{"formula": "RhCoNiAl₃", "sg": "P3m1", "case": "indium-on-aluminum substitution (next to 6 Al, 3 Co, 2 Ni and 3 Rh), 16.7% In doping", "xc": "HSE06", "near-Fermi-level density of states (DOS, window half-width ≈ 0.4 eV) [states/eV per atom]": 0.208, "near-E_F spin polarization [%]": 22.00, "largest atomic spin magnetic moment [Bohr magnetons]": 1.701}
{"formula": "VPt₈", "sg": "I4/mmm", "case": "(110) slab, film thickness 11.7 Å", "xc": "HSE06", "remark": "doubtful: it includes the strain energy of another functional's geometry", "surface energy γ [J/m²]": 1.9}
{"formula": "YPd₂ZnGa₂", "sg": "P3̄m1", "case": "(112̄0) slab, film thickness 6.4 Å", "xc": "r2SCAN", "average distance from each atom to its closest neighbor [Å]": 2.609, "height difference between the highest and lowest nuclei in the film [Å]": 4.616, "shortest interatomic contact [Å]": 2.453}
{"formula": "Ta3Zn2N", "sg": "P4132", "case": "Se substituting for N, 1 in 4", "xc": "HSE06", "remark": "doubtful: it includes the strain energy of another functional's geometry", "substitution energy [eV]": 4.1}
{"formula": "MgZrPd", "sg": "P31m", "case": "neutral missing palladium atom (9-fold site), 27-atom simulation cell", "xc": "PBEsol", "remark": "doubtful: the average over energy may be far from the value at the Fermi level itself, and can even change the other way", "near-Fermi-level density of states (DOS, window half-width ≈ 0.4 eV) [states/eV per atom]": 0.886}
{"formula": "orthorhombic GeS", "sg": "Pnma", "case": "ultrathin sheet, thickness of 4 layers", "xc": "rev-vdW-DF2", "cleavage energy [J/m²]": 0.5}
{"formula": "CoAl2Si2", "sg": "C2/m", "case": "(010) surface, 3.7 Å film", "xc": "HISS", "calculated bandgap energy [eV]": 0.0}
{"formula": "ilmenite NiTiO3", "sg": "R-3", "xc": "MS1", "remark": "not the ground state", "calculated widest band gap in the vicinity of the Fermi level [eV]": 2.214, "calculated HOMO-LUMO gap [eV]": 2.214}
{"formula": "KLaS₂", "sg": "R3̄m", "xc": "optB88-vdW", "remark": "doubtful: it includes the strain energy of another functional's geometry", "enthalpy of formation [eV atom⁻¹]": -2.2}
{"formula": "ScTiNi₂", "sg": "P4/mmm", "xc": "PBEsol", "enthalpy of formation [eV atom⁻¹]": -0.4}
{"formula": "BaZnBiSb", "sg": "I4/mmm", "xc": "HISS", "calculated bandgap energy [eV]": 0.0}
{"formula": "famatinite-type InGa₃N₄", "case": "(100) slab, film thickness 11.6 Å", "xc": "HSE06", "calculated smallest direct gap [eV]": 1.596, "measured": "InGa3N4 (alloy, P63mc): band gap 2.55 eV (film, 105 nm, 295 K, optical transmission)"}
{"formula": "Sr₄Mg₃Ag", "case": "thin film exposing the (110) face, slab thickness of about 11 Å, indexed in the ordered cell, Sr atoms nearest the surface replaced with Eu", "xc": "PBEsol", "near-E_F spin polarization [%]": 9.15, "largest atomic spin magnetic moment [Bohr magnetons]": 7.010}
{"formula": "kesterite Cu₂ZnGeSe₄", "xc": "PET-MAD-S 1.6 (machine-learned potential)", "enthalpy of formation [eV atom⁻¹]": -0.4}
{"formula": "Mg₆YAg₄", "sg": "P6̄m2", "case": "lithium-on-magnesium substitution (4-fold site), site fraction 1/18", "xc": "HSE06", "near-Fermi-level density of states (DOS, window half-width ≈ 0.4 eV) [states/eV per atom]": 0.366}
{"formula": "RbNa₄I₅", "sg": "C2/m", "xc": "r2SCAN", "harmonic average of the effective mass of holes over crystal directions [m0]": 0.940}